Computed values

With r²SCAN+rVV10, we obtain for VLi₂O₂N in Imm2, no. 44 a magnetic moment per atom of 0.00 μB/atom. Calculations on AuAgRb₂Br₆ in C2/m, no. 12 with r²SCAN+rVV10 (remark: or more) yield a m*_e along the heaviest axis of 50 mₑ. Calculations on AlTlO₂ in I4̄2d, no. 122 with r²SCAN, of the electrons alone, at long wavelengths yield a refractive index n of 2.210 and a Δn of 0.027. Calculations on AlB in P6₃/mmc, no. 194 with r²SCAN, for the best-conducting or the mean polarisation yield an energy of the first plasmon for the polarisation of highest conductivity or averaged over polarisations of 5.43 eV. With r2SCAN, we obtain for CdLi₄B₄ in P3̄m1, no. 164 a logarithmic average phonon frequency ω_log in r2SCAN of 43.0 meV, a clean-limit London penetration depth (r2SCAN) of 53 nm, a r2SCAN superconducting coherence length in the clean limit of 292 nm, a relative spread of the superconducting gap Δ_k across the Fermi surface in r2SCAN of 209 %, a r2SCAN-calculated λ × mean-squared phonon energy of 2095 meV² and a B_c(0 K) of 17 mT. Calculations on ThSmB₄C₄ in P4/m, no. 83 with r2SCAN yield an E_form of -0.48 eV atom⁻¹. Calculations on YCI in C2/m, no. 12 with r²SCAN+D4 yield a volumetric mass density of 5.07 g/cm3, a formation energy ΔE_cp relative to the most competing phases of -20 meV per atom and an electronic DOS g(E_F) of 0.34 per eV per atom. With an independent-particle absorption spectrum (r²SCAN+rVV10, shifted to HSE06's gap), we obtain for ScCl3 in R-3 a birefringence (λ = 589 nm) of 0.042, an optical constant n at 589 nm of 1.88 and a theoretical energy of the absorption threshold above the fundamental gap of 0.20 eV. Calculations on SrCo2Ge2 in I4/mmm with r2SCAN yield an E_form of -0.36 eV atom⁻¹. With HSE06, we obtain for Bi₂ZnSrRb₂ in I4̄m2, no. 119 a volume of 45.1 Å³/atom. Calculations on Rb₂Na₃C₂N₇ in Fmmm, no. 69 with PBEsol yield a static dielectric constant of 8.5. Calculations on AlO(OH) in Pmn21 with HSE06 yield a volume of 7.0 Å³/atom. Measurements on it find a volume of 7.05 Å³/atom (diffraction). Calculations on RhMo₁₀V in Immm, no. 71 (spin-restricted) with r2SCAN yield an E_form of 0.01 eV atom⁻¹. Calculations on TaLiOF₄ in Cc, no. 9 with G0W0 from r²SCAN yield a lowest direct r2SCAN+G0W0 bandgap of 7.67 eV and an offset of the smallest direct gap above the band gap in G0W0 starting from r2SCAN of 0.01 eV. With r2SCAN, we obtain for Mo3CoB3 in Cmcm a volume of 10.2 Å³/atom. Calculations on ordered K₀.₅Na₀.₅N₃ in P4/mcc, no. 124 with r2SCAN (remark: without LO-TO splitting) yield a highest phonon wavenumber at q = 0 (without LO–TO splitting) of 2140 cm-1.